First-principles data

When CdIn4As4S (R3m) (+1.5% biaxial strain in the (10-10) plane) is calculated with SevenNet-0 (machine-learned potential), the volume is 29.5 Å³/atom.
We ran GFN1-xTB (tight binding) on In3PAs2 (No. 156) (uniaxially strained by +1% along [0001]) and found that its energy relative to the unstrained cell is 0.554 meV/atom and its uniaxial stress, positive in tension is 0.653 GPa.
When a 2D sheet of ZnBi2Te4 (ε_biax = +1.2% in plane) is calculated with LDA, the electron affinity is 4.66 eV.
We ran r2SCAN on Li2HgI4 (No. 82) and found that its energy of formation is -1.09 eV/atom.
When 6H-ZnS (initial space group P63mc, form 2) is calculated with PBEsol, the energy of formation is -0.83 eV/atom. Experiment gives ZnS (phase not stated) a formation enthalpy of -206 kJ/mol (298 K).
When SnZn2Te3 (No. 156) (under an applied pressure of 2 GPa) is calculated with PET-MAD-S 1.6 (machine-learned potential), the volume is 31.5 Å³/atom.
We ran PBEsol on PtBi (P63/mmc) (on the lattice of PtSn) and found that its lowest optical phonon at the zone centre (negative if imaginary) is 96.21 cm⁻¹.
When 1T-HfS2 (P-3m1) (+1% biaxial strain in the (0001) plane, other dimensions held) is calculated with LDA (remark: without LO-TO splitting), the top optical phonon is 328 cm-1. In experiments on unstrained HfS2 (1T, P-3m1), the highest zone-centre phonon is 340.2 cm⁻¹ (300 K, Raman scattering).
We ran CHGNet 0.3.0 (machine-learned potential) on La3In4Ge (I4/mcm) (+1.5% biaxial strain in the (110) plane) and found that its volume is 29.0 Å³/atom.
When tetragonal SiS2 (I-42d) is calculated with r2SCAN, the static permittivity is 7.1.
We ran PBE on WMoSe2S2 (No. 156) (remark: doubtful: it includes the strain energy of another functional's geometry) and found that its energy of formation is -0.71 eV/atom.
We ran PBE on NbMoN2 (P-6) (on the lattice of HfMoN2) and found that its density of states within about 0.4 eV of the Fermi level is 0.563 states/eV per atom.
When tetragonal HfO2 (biaxially strained by -2.4% in the (100) plane) is calculated with PBEsol, the mean electron mass is 0.76 m_e.
When BiSbSe3 (No. 12) is calculated with LDA, the hole mass (harmonic mean over directions) is 0.517 m_e.
We ran rev-vdW-DF2 on MoReTe4 (No. 187) (under an applied pressure of 1 GPa) and found that its volume is 24.8 Å³/atom.
When CoAg2Cu (No. 10) (biaxially strained by +1.6% in the (010) plane) is calculated with MACE-MPA-0 (machine-learned potential), the energy relative to the unstrained cell is 4.549 meV/atom and the mean in-plane stress, positive in tension is 2.979 GPa.
We ran PBE on Hf3VS8 (No. 10) (uniaxially strained by -1% along [010]) and found that its net moment is 0.08 μB/atom.
When ordered NiGe0.25Si0.75 (No. 146) ((11-20) biaxial strain, ε_∥ = -1.5%, ε_⊥ = 0) is calculated with r2SCAN, the density of states within about 0.2 eV of the Fermi level is 0.301 states/eV per atom, the energy relative to the unstrained cell is 7.024 meV/atom and the mean in-plane stress, positive in tension is -6.747 GPa.
We ran MACE-MPA-0 (machine-learned potential) on AgBGe (No. 194) (remark: doubtful: it relaxed to a cell whose proportions differ from the given one's by over 8%) and found that its bulk modulus is 112 GPa.
When Fe4Co3Ni (P4/mmm) (+1.5% uniaxial strain along [110]) is calculated with SCAN, the density of states within about 0.2 eV of the Fermi level is 0.784 states/eV per atom, the spin polarisation near the Fermi level is -65.64 % and the largest spin moment on one atom is 3.050 μB.
We ran r2SCAN on NaLaHfSnO6 (No. 82) (uniaxially strained by -0.8% along [110]) (remark: doubtful) and found that its mean electron mass is 1.11 m_e.
When L10 NiFe (P4/mmm) is calculated with PBE, the density of states within about 0.2 eV of the Fermi level is 0.638 states/eV per atom, the mean Fermi velocity is 4.645 10⁵ m/s, the spin polarisation near the Fermi level is -49.17 % and the largest spin moment on one atom is 2.813 μB. As measured, NiFe (alloy, Fm-3m) has an ordered moment of 2.6 μB (for Fe, neutron diffuse scattering).
We ran PBEsol on ZnAlC (No. 216) and found that its lattice constant a is 5.242 Å, its density is 4.814 g/cm³ and its mean distance to the nearest neighbour is 2.270 Å.
We ran MACE-MPA-0 (machine-learned potential) on Fe (Fm-3m) and found that its bulk modulus is 64 GPa. When Fe (α, Im-3m) is measured, the bulk modulus is 168 GPa (300 K).